DFT results

1. PdSeS in P21/c, (001) surface, 11.3 Å film: DFT (PBEsol) surface energy σ 0.69 J/m²
2. CdZn3O4(11-20) in #156, 4.9 Å thick film: DFT-LDA (remark: doubtful: it includes the strain energy of another functional's geometry) surface energy σ 1.09 J/m²
3. FeB-type manganese monoboride: SevenNet-0 (machine-learned potential) volume per atom 8.3 Å^3/atom [measured: volume = 8.59 Å³/atom (300 K, diffraction)]
4. ZrSeTe, Y replacing Zr (YZr) in a sheet, with 25% yttrium: PBE+SOC (remark: doubtful) electronic density of states near the Fermi level (within about 0.4 eV) 0.240 states/eV per atom
5. trigonal Se in P3121, neutral Li interstitial, 27-atom cell, from the pure elements: DFT (PBE) (remark: doubtful) defect formation enthalpy ΔHf -0.67 eV
6. monoclinic digallium trisulfide(010), 6.6 Å thick film: HSE06@PBE electron affinity 3.84 eV
7. Ti2Ta2NbVSi12 in #5: r2SCAN meta-GGA electronic density of states near the Fermi level (within about 0.4 eV) 0.274 states/eV per atom, mixing enthalpy with respect to P2 TiTaVSi6 and P2 TiTaNbSi6 1.834 meV atom⁻¹
8. In2GaAlN4 in Pm: GFN1-xTB (tight binding) mixing enthalpy with respect to Pm Ga3AlN4 and Pm In3AlN4 -60.09 meV atom⁻¹
9. Cs2Pb2Br5Cl in #139: r2SCAN meta-GGA hole eff. mass (directional harmonic avg.) 0.185 mₑ
10. PtFe3, (111) film, about 8 Å thick, with Ni for the outermost Pt: DFT (PBEsol) net magnetization 2.14 Bohr magnetons per atom
11. WMoSi4 in C2/m, (100) surface, 11.7 Å film: DFT (PBEsol) workfunction 4.52 eV
12. zinc-blende ZnSe in F-43m, (110) surface, 14.2 Å film: PET-OMat-S (machine-learned potential) surface energy σ 0.30 J/m² [measured: surface energy = 0.6 J/m² ((110) face, fracture energy, fracture experiments)]
13. WTiO4 in Cmmm: DFT (PBE) volume per atom 11.1 Å^3/atom
14. CsCl-type CsAu in Pm-3m: r2SCAN meta-GGA calculated bandgap energy 1.31 eV [measured: optical gap = 2.6 eV (optical absorption)]
15. ZrTiN2(11-20) in #166, 7.8 Å thick film: DFT (PBE) workfunction 2.81 eV
16. KFe2As2(101) in #139, 3.6 Å thick film: DFT-LDA (remark: doubtful: it includes the strain energy of another functional's geometry) surface energy σ 1.15 J/m²
17. L10 NiCu in #123: DFT (PBEsol) lattice parameter a 2.467 Å, c lattice constant 3.548 Å, density 9.404 g/cm^3, mean distance to the closest neighbouring atom 2.467 Å, shortest interatomic distance 2.467 Å
18. zinc monosulfide (ZnS) in #160, neutral Zn vacancy (VZn) (site 1 of 4), simulation box of 32 atoms: DFT (PBEsol) (remark: doubtful) total spin moment ms of the cell 0.291 Bohr magnetons, maximum site-projected spin moment 0.037 Bohr magnetons
19. TaNbN2, (10-10) film, about 10 Å thick: DFT-LDA electronic density of states near the Fermi level (within about 0.2 eV) 0.408 states/eV per atom
20. disodium sulfate (V), (001) face, 12.5 Å thick film: HSE06@PBE calculated bandgap energy 6.46 eV
21. TaW2 in #69: r2SCAN meta-GGA electronic density of states near the Fermi level (within about 0.2 eV) 0.429 states/eV per atom, Fermi-surface average of vF 7.874 10⁵ m/s
22. VWSi4 in C2/m: DFT (PBEsol) electronic density of states near the Fermi level (within about 0.2 eV) 0.327 states/eV per atom
23. Ge7Si5 in Cm: DFT (PBEsol) lattice parameter a 13.08 Å, b-axis lattice constant 3.950 Å, c lattice constant 11.14 Å
24. R8 germanium: DFT (PBE) electronic density of states near the Fermi level (within about 0.2 eV) 0.140 states/eV per atom
25. η2-AlCu: SevenNet-0 (machine-learned potential) enthalpy of formation -0.23 eV/atom [measured: formation enthalpy = -39.9 kJ/mol (η2)]
26. Cd3S2Se(11-20) in #164, 3.9 Å thick film: DFT (PBEsol) surface energy σ 0.47 J/m²
27. Na5MgAg2O4 in P1, middle pair: DFT (PBEsol) (remark: doubtful: the reference from which the result counts may be unsound) defect–defect interaction energy (negative if attractive) -0.319 eV
28. indium mononitride (InN) in #216: DFT (PBEsol) volume per atom 15.4 Å^3/atom [measured: InN (P63mc): volume = 15.39 Å³/atom (diffraction)]
29. CoNiB in Ima2, (010) surface, 9.8 Å film: DFT (PBEsol) (remark: doubtful) net magnetization 0.16 Bohr magnetons per atom
30. Ba2ZrTiO6 in #225, N replacing O (NO), substituted fraction x = 1/24: DFT (PBEsol) substitution energy E_sub 5.46 eV
31. tetragonal hafnium(IV) oxide: r2SCAN meta-GGA (remark: doubtful: it includes the strain energy of another functional's geometry) enthalpy of formation -3.88 eV/atom [measured: HfO2 (phase not stated): formation enthalpy = -1113 kJ/mol (298 K)]
32. 2H-aluminum monophosphide(10-10), 10.0 Å thick film: AM05 (remark: doubtful: it includes the strain energy of another functional's geometry) surface energy σ 0.85 J/m²